NbCo4Al3 in P4/mmm
functional: RPA@PBEsol
remark: doubtful: it includes the strain energy of another functional's geometry
formation energy: -0.39 eV/atom

AlW5 in C2/m
functional: r2SCAN
volume: 15.7 Å³/atom

BaTi2O5 in C2/m, +3.38% shear strain between [100] and [010]
functional: HSE06
calculated smallest direct gap: 4.107 eV

La2RhPt3Sn4 in #115, at 4 GPa
functional: BLYP
volume: 23.5 Å³/atom

Zr5WZn2 in #139, -3% biaxial strain in the (110) plane
functional: WC
calculated band gap: 0.00 eV

HgCdSeTe in #115
functional: SOGGA
volume: 31.0 Å³/atom

LaLuP2 in #74
functional: r2SCAN
density: 6.355 g/cm³
mean distance to the nearest neighbour: 2.867 Å
lattice constant a: 8.221 Å
lattice constant b: 11.63 Å
lattice constant c: 8.217 Å

Ruddlesden–Popper Sr3Ti2O7 in #139
functional: DD-RSH-CAM
calculated band gap: 4.61 eV
observed: band gap 3.22 eV (powder, photoelectrochemical photocurrent spectrum)